Computed values

compound & space group & case & functional & remark & result & measured \\
\hline
InSnSb & Cm & - & HSE06 & - & theoretical electronic band gap 0.00 eV & - \\
Zr$_2$Ti$_2$Fe$_2$As$_3$ & Imm2 & - & r2SCAN & - & N(E) within ~0.4 eV of E$_F$ 0.602 states/eV per atom; spin polarisation of the electronic states near the Fermi level -29.41 %; highest spin moment of any atom 2.379 μ_B; relative energy vs. Amm2 ordering -89.79 meV atom⁻¹ & - \\
Ag$_7$Pb$_3$ & C2/m & at p = 5 GPa & r2SCAN & - & N(E) within ~0.2 eV of E$_F$ 0.289 states/eV per atom & - \\
Cs$_2$PdS$_2$ & Cmc2$_1$ & -1.2% biaxial strain parallel to (100) & PET-OMat-S (machine-learned potential) & - & volume per atom 30.3 A^3/atom & - \\
PbSi$_4$O$_9$ & P$\bar{6}$c2 & - & PBEsol & - & C$_{13}$ 100.8 GPa; C$_{33}$ 308.1 GPa; C$_{44}$ 31.89 GPa; Poisson's ratio ν$_H$ in the Hill approximation 0.335; polycrystalline longitudinal sound velocity 6.847 km/s; polycrystalline shear wave velocity 3.414 km/s & - \\
TaWCo$_3$Cu & R3m & - & HSE06 & - & volume per atom 13.1 A^3/atom & - \\
ordered Ge$_{0.875}$Si$_{0.125}$ & P$\bar{4}$m2 & uniaxial strain ε = +1% along [100] & Tersoff (force field) & without LO-TO splitting & highest optical phonon frequency at Γ 430 cm⁻¹ & - \\
CrRu$_2$Ir$_6$ & C2/m & - & r2SCAN & - & ρ$_{calc}$ 18.84 g cm⁻³; average nearest-neighbor distance 2.633 Å; lattice parameter a 14.05 Å; unit-cell edge length b 2.707 Å; cell length c 6.717 Å; β angle of the conventional unit cell 103.8 deg & - \\
molybdenum trisulfide (MoS$_3$) & P$\bar{4}$2$_1$m & - & M06-SX & - & theoretical electronic band gap 0.00 eV & - \\
BaCaRuBO6 & F-43m & - & rVV10 & not the ground state & N(E) within ~0.2 eV of E$_F$ 0.349 states/eV per atom; spin polarisation of the electronic states near the Fermi level 12.79 %; highest spin moment of any atom 1.443 μ_B & - \\
ordered Mg$_{0.25}$Zn$_{0.75}$O & Pm & uniaxial strain ε = +1.5% along [001] & HSE06@PBE & - & theoretical electronic band gap 3.09 eV & Mg0.25Zn0.75O (alloy, P63mc): band gap 3.83 eV (film, optical absorption) \\
ordered Sn$_{0.2}$Ge$_{0.8}$Se & Immm & - & PET-MAD-S 1.6 (machine-learned potential) & - & wavenumber of the lowest-lying optical phonon at the Brillouin zone centre (negative if imaginary) -104.5 cm⁻¹ & - \\
AgCuFe$_2$O$_4$ & P$\bar{6}$m2 & - & r2SCAN & - & highest spin moment of any atom 4.114 μ_B & - \\
C6H14N8NiO2 & P21/c & at 8 GPa & SCAN & doubtful & orientationally averaged effective hole mass (harmonic average) 3.459 m_0 & - \\
TiMoCo8Al2 & P3m1 & - & PBEsol & without LO-TO splitting & highest optical phonon frequency at Γ 412 cm⁻¹ & - \\
Zn$_7$CuO$_8$ & P4/mmm & -1% biaxial strain parallel to (110) & r2SCAN & - & relative change in the (110) interplanar spacing 0.993 % & - \\
Hf$_5$Ir & C2/m & - & HSE06 & - & theoretical electronic band gap 0.00 eV & - \\
BaAg2SiS3Se & Cmm2 & - & PBEsol & - & volume per atom 22.9 A^3/atom & - \\
CSi$_7$ & P$\bar{4}$m2 & - & GFN1-xTB (tight binding) & - & volume per atom 18.8 A^3/atom & - \\
PtNi$_7$ & P$\bar{6}$m2 & (0001) in-plane biaxial strain of +2.4%, no out-of-plane cell relaxation & r2SCAN+rVV10 & - & total magnetic moment per atom 0.74 μB/atom & - \\
Ca2ScIn3O8 & Cm & - & HSE06 & - & theoretical electronic band gap 3.98 eV & - \\
K$_2$Zn$_3$Cd$_5$P$_2$As$_4$ & Fmm2 & - & SevenNet-0 (machine-learned potential) & - & wavenumber of the lowest-lying optical phonon at the Brillouin zone centre (negative if imaginary) -69.49 cm⁻¹ & - \\
Fe$_2$P$_2$N$_3$Br$_3$ & P1 & - & MS0 & - & theoretical lowest direct band-gap energy E$_{dir}$ 1.031 eV & - \\
Cu2HgGeS2Te2 & Fmm2 & - & SG4 & - & theoretical electronic band gap 0.00 eV & - \\
BaCaMnCoO5 & I4/mmm & +2% uniaxial strain along [001] & PBEsol & - & N(E) within ~0.4 eV of E$_F$ 0.463 states/eV per atom; spin polarisation of the electronic states near the Fermi level -37.58 %; highest spin moment of any atom 2.995 μ_B & - \\
Ti$_5$Co$_6$Ni & Immm & - & PET-MAD-S 1.6 (machine-learned potential) & - & volume per atom 12.3 A^3/atom & - \\
Cu$_8$Al & I4/mmm & - & PBEsol & - & heat of formation -0.09 eV/atom & - \\
TaAsSe & P4/nmm & - & MACE-MPA-0 (machine-learned potential) & doubtful: the cell is unstable against strain in DFT & C$_{11}$ 103.3 GPa; C$_{12}$ 138.4 GPa; C$_{13}$ 103.2 GPa; C$_{33}$ 172.8 GPa; C$_{44}$ 53.95 GPa & - \\
Ba$_2$ZnBi$_2$ & Ibam & uniaxial strain ε = -1.2% along [010] & PBEsol & - & E$_{strained}$ − E$_{unstrained}$ 1.168 meV atom⁻¹; longitudinal stress in uniaxial tension (+) or compression (−) -0.818 GPa & - \\
SrCuZnAs2 & I-4m2 & - & MS-B86bl & - & N(E) within ~0.2 eV of E$_F$ 0.350 states/eV per atom & - \\
Au$_8$Zn$_2$Mg & C2/m & - & r2SCAN & - & wavenumber of the lowest-lying optical phonon at the Brillouin zone centre (negative if imaginary) 32.09 cm⁻¹ & - \\
B$_4$NP$_2$As & Pmm2 & - & vdW-DF3-opt2 & - & heat of formation 0.21 eV/atom & - \\